DFT results

Q: What does GAM give for the (100) surface of TiIrAu (space group C2/m) (13.1 Å film)?
A: The DOS within ~0.2 eV of EF is 0.929 states/eV per atom.

Q: What does DFT-HSE06 give for the point defect Ni_{Zn} (4-fold site) in orthorhombic Sr₂Zn₃InAl₄ (space group C222) (1/9 substitution)?
A: The DOS within ~0.4 eV of EF is 0.304 states/eV per atom.

Q: What does PBEsol+D3(BJ) give for the point defect Va_{Ca}× (13-fold site) in tetragonal ordered Sr₀.₅Ca₁.₅Zn (space group P4mm) (24 atoms per supercell, pure elements as reference) (remark: doubtful: it includes the strain energy of another functional's geometry)?
A: The E_form is 1.93 eV.

Task: estimate the DFT-PBEsol result for the point defect As_{Sn} in cubic Cu₄SnSb (space group F4̄3m) (1/4 substitution).
Answer: DOS within ~0.4 eV of EF 0.341 states/eV per atom

Q: What does PET-OMat-S (machine-learned potential) give for monoclinic CaLi₄As₂ (space group C2/m)?
A: The volume per atom is 18.1 Å³ per atom.

Q: What does rev-vdW-DF2 give for the (10-10) surface of MgSn5 (space group P-62m) (9.8 Å film)?
A: The workfunction is 3.96 eV.

Q: What does DFT-r2SCAN give for the monoclinic MoInO₄ (001) surface (space group P2₁/c) (3.6 Å slab) (remark: doubtful: it includes the strain energy of another functional's geometry)?
A: The surface formation energy is 0.80 J/m2.

Task: estimate the r²SCAN+D3(BJ)+SOC result for S substituting for Se (site 7 of 7) in Pt3ZrTeSe7 (space group P3m1) (1 in 21) (remark: doubtful: the average over energy may be far from the value at the Fermi level itself, and can even change the other way).
Answer: DOS within ~0.4 eV of EF 0.226 states/eV per atom

Task: estimate the DFT-HSE06 result for Re substituting for Hg in cinnabar (HgS) (space group P3221) (1 in 12).
Answer: total spin magnetic moment of the cell 1 Bohr magnetons and maximum spin magnetic moment on a single atom 0.902 Bohr magnetons

Q: What does DFT-HSE06 give for the point defect Pt_{Ni} in rhombohedral Ni₃In₂Se₂ (space group R3̄m) (1/12 substitution)?
A: The DOS within ~0.4 eV of EF is 0.313 states/eV per atom.

Task: estimate the DFT-PBEsol result for the hexagonal ordered In₁.₅Al₀.₅O₃ (112̄0) surface (space group P6̄m2) (5.1 Å slab).
Answer: calculated band gap Eg 1.14 eV

Task: estimate the PET-MAD-S 1.6 (machine-learned potential) result for the point defect Va_{In}× (site 3 of 5) in orthorhombic ordered InP₀.₂As₀.₂Sb₀.₆ (space group Imm2) (30 atoms per supercell, pure elements as reference).
Answer: E_form 2.68 eV

Q: What does DFT-r2SCAN give for the point defect Oᵢ× in rhombohedral Rb₄MnBr₆ (space group R3̄c) (44 atoms per supercell, pure elements as reference)?
A: The E_form is 0.62 eV.

Q: What does r²SCAN+rVV10 give for In substituting for Mg in MgScZr2C (space group P4/mmm) (1 in 8)?
A: The ΔE_sub is -1.73 eV.

Q: What does DFT (LDA) give for a two-dimensional (2D) nanosheet of monoclinic rhodium(III) bromide (RhBr₃) (space group C2/m) (2L)?
A: The ionization potential is 6.05 eV.

Task: estimate the PET-OMAD-S+D3(BJ) (machine-learned potential) result for the point defect Au_{Ta} in B-tantalum pentoxide (1/12 substitution).
Answer: ΔE_sub 11.39 eV

Task: estimate the rev-vdW-DF2 result for orthorhombic Mg₂LaPt (space group Cmcm) (remark: doubtful: it includes the strain energy of another functional's geometry).
Answer: E_f -0.67 eV per atom

Task: estimate the DFT-HSE06 result for the point defect Ta_{V} in rhombohedral Y₂VIr₃ (space group R3̄m) (1/4 substitution).
Answer: DOS within ~0.4 eV of EF 0.433 states/eV per atom

Q: What does HSEsol give for C11b Ti₂Pd?
A: The DOS within ~0.4 eV of EF is 0.487 states/eV per atom.

Task: estimate the DFT-PBEsol result for the monoclinic TaNO (001) surface (space group C2/m) (6.4 Å slab).
Answer: calculated minimum direct energy gap 1.965 eV
When bulk TaNO (C2/m) is measured, the smallest direct gap is 2.59 eV (powder, optical).

Q: What does DFT-HSE06 give for the tetragonal MnAuZn₂ (100) surface (space group I4̄m2) (8.0 Å slab)?
A: The DOS within ~0.2 eV of EF is 0.327 states/eV per atom, the spin polarization near EF is -25.95 % and the maximum spin magnetic moment on a single atom is 4.553 Bohr magnetons.

Task: estimate the DFT (LDA) result for a (001)-oriented slab of Au₄Ag₃In₂ (thickness t ≈ 8 Å (ordered-cell indices)).
Answer: workfunction 4.48 eV

Q: What does DFT-r2SCAN give for the point defect B_{Al} (site 1 of 4) in monoclinic Ga₄Al₄N₇As (space group Cm) (1/8 substitution)?
A: The DOS within ~0.4 eV of EF is 0.032 states/eV per atom.

Q: What does DFT (LDA) give for the orthorhombic TaFeSi (100) surface (space group Pnma) (9.2 Å slab) (remark: doubtful: the result may owe much to the strain of another method's geometry)?
A: The workfunction is 4.94 eV.

Task: estimate the DFT-HSE06 result for the rhombohedral KAcSeTe (112̄0) surface (space group R3m) (7.0 Å slab).
Answer: ionization potential 4.51 eV

Q: What does DFT-r2SCAN give for the trigonal GaBAs₂ (112̄0) surface (space group P3m1) (7.3 Å slab)?
A: The calculated band gap Eg is 1.05 eV.

Q: What does rev-vdW-DF2 give for the point defect Va_{Sn}× (4-fold site) in tetragonal Sr₂Rh₄Sn₃Sb (space group P4̄m2) (30 atoms per supercell, pure elements as reference) (remark: doubtful: it includes the strain energy of another functional's geometry)?
A: The E_form is 1.88 eV.

Q: What does DFT (LDA) give for a (10-10) film of Sc3Ru2NiSn3 (about 13 Å thick (on the ordered crystal's own axes))?
A: The DOS within ~0.2 eV of EF is 0.824 states/eV per atom.

Task: estimate the r²SCAN+rVV10 result for the tetragonal WCr (001) surface (space group P4/nmm) (6.0 Å slab).
Answer: DOS within ~0.2 eV of EF 1.141 states/eV per atom

Q: What does DFT-r2SCAN give for the (100) surface of monoclinic magnesium sesquicarbide (Mg₂C₃) (space group C2/m) (18.6 Å slab)?
A: The conduction band minimum below the vacuum level is 2.98 eV.

Task: estimate the DFT-r2SCAN result for monoclinic NbIr (space group P2₁/m) (remark: doubtful: it includes the strain energy of another functional's geometry).
Answer: E_f -0.60 eV per atom

Task: estimate the DFT-HSE06 result for the (100) surface of PdAu4Ag4 (space group I4/mmm) (8.6 Å film) (remark: doubtful).
Answer: DOS within ~0.2 eV of EF 0.297 states/eV per atom